Calculated properties

SnPt$_2$S$_3$Se$_3$ (No. 156), -0.75% axial strain in the [11$\bar{2}$0] direction
functional: PET-OMat-S+D3(BJ) (machine-learned potential)
remark: doubtful: it relaxed to a cell whose proportions differ from the given one's by over 8%
volume: 20.1 Å³ per atom

ordered Ga$_{0.75}$Al$_{0.25}$As (No. 25), keeping the Ga$_3$AlP$_4$ lattice
functional: GGA-PBEsol
remark: doubtful
electron effective mass: 0.34 electron masses

InAlO3 (R32), +2.25% uniaxial strain along [0001], other dimensions held
functional: GGA-PBEsol
electron effective mass: 0.25 electron masses

ordered AgCl$_{0.25}$I$_{0.75}$ (No. 156)
functional: PBE+D3(BJ)
lattice constant a: 4.401 Å
lattice constant c: 13.99 Å
density: 5.997 g/cm³
mean distance to the nearest neighbour: 2.782 Å
shortest distance from Cl to its first shell of neighbours: 2.630 Å
longest distance from Cl to its first shell of neighbours: 2.700 Å

HfSnSe$_4$ (hafnium tin selenide) (No. 164), keeping the HfTiSe$_4$ lattice
functional: PBE+D3(BJ)
density of states within about 0.2 eV of the Fermi level: 0.127 states/eV per atom

CoNiAl$_2$ intermetallic (No. 4)
functional: AM05
density of states within about 0.2 eV of the Fermi level: 0.764 states/eV per atom

cubic perovskite BaTiO$_3$, +3% (001) biaxial strain
functional: PBEsol+U
computed smallest direct gap: 2.079 eV
observed: unstrained BaTiO3 (Pm-3m): band gap 3.41 eV (thermal gap from high-temperature equilibrium conductivity (above 600 C), conductivity minimum vs PO2)

anti-Ruddlesden-Popper Ca$_4$Sb$_2$O, (001) in-plane biaxial strain of -3%, no out-of-plane cell relaxation
functional: PBE+D4
energy relative to the unstrained cell: 20.64 meV/atom
mean in-plane stress, positive in tension: -4.724 GPa

ordered In$_{0.875}$Al$_{0.125}$P$_{0.25}$As$_{0.75}$ (No. 6), pressure: 4 GPa
functional: GGA-PBE
volume: 26.2 Å³ per atom

HfTe$_2$ (hafnium telluride) (No. 164), -1% (0001) biaxial strain
functional: PBE+rVV10L
volume: 29.6 Å³ per atom

zinc-blende InN
functional: PBE+D3(BJ)
volume: 15.8 Å³ per atom
observed: InN (P63mc): volume 15.39 Å³/atom (diffraction)

VSnSe$_4$ (vanadium tin selenide) (No. 164)
functional: GGA-PBEsol
density of states within about 0.4 eV of the Fermi level: 0.491 states/eV per atom
spin polarisation near the Fermi level: 69.65 %
largest spin moment on one atom: 1.281 μB